Calculated properties

Within DFT-LDA, TiNbMo2 in C2/m is found to have a mean density of states in a window of roughly ±0.2 eV centred on E_F of 1.088 states/eV per atom and an average v_F of 4.595 10⁵ m/s.

A two-dimensional (2D) nanosheet of TiSnF8 (-2% biaxial strain in its plane) was studied in GGA-PBEsol, where its valence band maximum below the vacuum level equals 10.39 eV.

rhombohedral calcium cyanamide in R-3m was studied in optB88-vdW, where its cell volume per atom equals 14.6 Å^3/atom. When CaCN2 (R-3m) is measured, the volume is 14.54 Å³/atom (diffraction).

Within SevenNet-0 (machine-learned potential), tetragonal silica in P4_12_12 (at 4 GPa) is found to have a H − H(P63/mmc) of -92.64 meV per atom.

Ce2SbO2 in I4/mmm was studied in SevenNet-0 (machine-learned potential), where its formation energy per atom equals -2.70 eV/atom.

Within GGA-PBE, hexagonal Tm9V4P in P6_3/mmc is found to have a formation energy per atom of -0.06 eV/atom.

Within PBE+D3(BJ), monoclinic VSnS4 in P2/m is found to have a mean density of states in a window of roughly ±0.2 eV centred on E_F of 0.444 states/eV per atom, a degree of spin polarisation around E_F of 57.96 % and a max. atomic spin moment m_s of 0.717 Bohr magnetons.

Within revPBE, ZrW3O8 in P-4m2 (remark: doubtful) is found to have a mean density of states in a window of roughly ±0.4 eV centred on E_F of 0.408 states/eV per atom.

hexagonal HfZrN2 in P-6m2 (-2.25% uniaxial strain along [1-100]) was studied in optB88-vdW, where its mean density of states in a window of roughly ±0.2 eV centred on E_F equals 0.261 states/eV per atom.

Within r2SCAN+rVV10, tetragonal Fe2Co3Ag3 in P4mm (+0.75% uniaxial strain along [001]) is found to have a net magnetic moment μ of 1.42 μ_B/atom.

V2O5 in I4/mmm was studied in PET-MAD-S 1.6 (machine-learned potential), where its cell volume per atom equals 15.2 Å^3/atom. In the lab, V2O5 (Pmmn) shows a volume of 12.80 Å³/atom (292 K, diffraction).

Within DFT-LDA, hexagonal V3As2Se3 in P-62m (+4.5% shear strain between [0001] and [1-100]) (remark: not the ground state) is found to have a mean density of states in a window of roughly ±0.2 eV centred on E_F of 0.823 states/eV per atom, a degree of spin polarisation around E_F of 42.43 % and a max. atomic spin moment m_s of 1.217 Bohr magnetons.

TaNb4C5 in P-6m2 was studied in PET-OMat-S (machine-learned potential) (remark: without LO-TO splitting), where its ω_max(Γ) equals 639 1/cm.

tetragonal ScGaN2 in P4/mmm (on the lattice of ScInN2) was studied in DFT-LDA (remark: doubtful), where its mean density of states in a window of roughly ±0.2 eV centred on E_F equals 0.066 states/eV per atom.

monoclinic Sc2TaNbRu4Si4 in Pm (+3.38% shear strain between [001] and [100]) was studied in SCAN, where its mean density of states in a window of roughly ±0.4 eV centred on E_F equals 0.474 states/eV per atom.

Within optB88-vdW, hexagonal NbSiC2 in P6_3mc (at 20 GPa) is found to have a cell volume per atom of 11.6 Å^3/atom.